DFT results

| Formula | Symmetry | System | Theory | Remark | Result | measured |
|---|---|---|---|---|---|---|
| YAl2N3 | #36 | (110) face, 10.0 Å thin film | LDA | - | calculated min. direct gap 2.091 eV | - |
| CdAuP3 | #12 | - | PBE+D3 | doubtful: it includes the strain energy of another functional's geometry | formation enthalpy -0.10 eV per atom | - |
| B2 TiRu | - | - | PBE | - | density of states within about 0.2 eV of the Fermi energy 0.256 states/eV per atom; Fermi velocity averaged over the Fermi surface 7.063 10⁵ m/s | - |
| Al3PAsSb | #8 | Al_Sb^{×}, relative to the pure elements, supercell of 54 atoms | PBE+D3(BJ) | doubtful: it includes the strain energy of another functional's geometry | defect formation enthalpy ΔHf 2.43 eV | - |
| ZnTe | F-43m | (110) surface, 10.9 Å film | HSE06@PBE | - | CBM depth below vacuum 3.29 eV | ZnTe (F-43m): electron affinity 3.5 eV (300 K) |
| GaAlN2 | #160 | (11-20) face, 4.7 Å thin film | PBEsol | - | VBM depth below vacuum 5.41 eV | - |
| Nb2Mo4IrPt | #6 | Vac_Nb^{×} (site 1 of 2), supercell size: 32 atoms | LDA | - | density of states within about 0.4 eV of the Fermi energy 0.974 states/eV per atom | - |
| NbSiAs | P4/nmm | - | LDA | doubtful: it includes the strain energy of another functional's geometry | formation enthalpy -0.69 eV per atom | - |
| Sn2S3Se | #8 | two-dimensional crystal, 1L | PBE+D3(BJ) | doubtful | CBM depth below vacuum 5.14 eV | - |
| epsilon-FeSi | P213 | Co substituting for Fe, 12.5% Co | PBEsol | - | net μ_spin per cell 1.003 μB; max. atomic spin moment ms 0.202 μB | - |
| ZrTa3C4 | #221 | - | PBEsol | - | speed of sound (shear waves, polycrystal) 4.258 km s⁻¹; ΘD (elastic) 624.2 K | - |
| Ga-jadeite (NaGaSi2O6) | - | Cd_Ga, 1 out of 4 | PBEsol | - | net μ_spin per cell 1 μB; max. atomic spin moment ms 0.140 μB | - |
| VTiCN | #160 | (11-20) face, 8.8 Å thin film | PBEsol | - | mean nearest-neighbour (NN) spacing 1.986 Å; height difference between the highest and lowest nuclei in the film 7.469 Å; closest atom–atom distance 1.903 Å | - |
| Pb6CdHgSe2Te6 | Imm2 | - | HSE06 | - | calculated Eg 0.56 eV | - |
| divanadium hydride | #141 | - | PBEsol | - | density of states within about 0.4 eV of the Fermi energy 0.684 states/eV per atom | - |
| ε-gallium telluride | - | two-dimensional crystal, 1L | rev-vdW-DF2 | - | CBM depth below vacuum 4.07 eV | - |
| rocksalt cadmium oxide | - | Vac_Cd^{×}, supercell size: 32 atoms | r2SCAN+D4 | doubtful: the average over energy may be far from the value at the Fermi level itself, and can even change the other way | density of states within about 0.4 eV of the Fermi energy 0.327 states/eV per atom | - |
| SnGeBi4S8 | C2/m | - | LDA | - | calculated min. direct gap 0.502 eV | - |
| CoNiGeSi | Pmc21 | (010) surface, 17.3 Å film | MACE-MPA-0 (machine-learned potential) | - | surface energy σ 2.06 J m⁻² | - |
| strontium gallium tantalate | #87 | - | r2SCAN | - | cell length a 5.561 Å; c-axis lattice parameter 7.927 Å | a = 5.575, c = 7.895 Å (295 K, neutron powder diffraction) |
| In5GaSe6 | - | two-dimensional crystal | SevenNet-0 (machine-learned potential) | - | formation enthalpy -0.54 eV per atom | - |
| CdZnSeTe | #160 | (11-20) face, 8.8 Å thin film | PBE+D3 | - | CBM depth below vacuum 3.87 eV | - |
| Ru2HgSi | #123 | (110) face, 4.1 Å thin film | PBE | doubtful: it includes the strain energy of another functional's geometry | surface energy σ 1.55 J m⁻² | - |
| BiSbSe2Te | - | sheet | PBE0@PBE | - | CBM depth below vacuum 4.15 eV | - |